DFT results

According to PET-OMAD-S (machine-learned potential), monoclinic O5SnW in Pm, no. 6 has a volume of 14 Å³/atom.
According to Tersoff (force field), trigonal ordered Ge0.75Si0.25 in P3m1, no. 156 (-1.5% (0001) biaxial strain) has a volume of 21 Å³/atom.
According to DFT (PBE), CaMnN2 in P63/mmc (+0.5% biaxial strain in the (11-20) plane) has a net magnetic moment of 0.7 μB/atom.
At the DFT (PBE) level, Y3AlO6 in Cm (+1.5% shear strain between [100] and [010]) shows a mean distance to the nearest neighbour of 2.063 Å, a shortest distance from Al to its first shell of neighbours of 1.742 Å and a longest distance from Al to its first shell of neighbours of 1.910 Å.
According to r2SCAN meta-GGA, cubic HgSr in Pm-3m, no. 221 has a density of states within about 0.2 eV of the Fermi level of 0.650 states/eV per atom and a mean Fermi velocity of 6.649 10⁵ m/s.
At the DFT (PBE) level, zinc-blende CdS in F-43m, no. 216 (under 1 GPa) (remark: doubtful) shows a mean electronic relative permittivity of 6.212 and a long-wavelength refractive index (mean over directions) of 2.492. In the lab, CdS (hawleyite, F-43m) at ambient pressure shows a refractive index of 2.5 (at 589 nm). In the lab, CdS (zincblende, F-43m) at ambient pressure shows an electronic permittivity of 5.27.
According to r2SCAN meta-GGA, tetragonal GeSc2Se2Te2 in I-4m2, no. 119 (+1% (001) biaxial strain) has a volume of 27 Å³/atom.
At the DFT (PBE) level, cubic F6MnZr shows a density of 3.014 g/cm³, a mean distance to the nearest neighbour of 2.040 Å, a lattice constant a of 8.308 Å and a mean distance from the Mn site to its 6 nearest neighbours of 2.126 Å. As measured, F6MnZr (Fm-3m) has a density of 3.177 g/cm³ (cubic, ordered ReO3 type, X-ray density) and a = 8.177 Å (300 K, powder X-ray diffraction).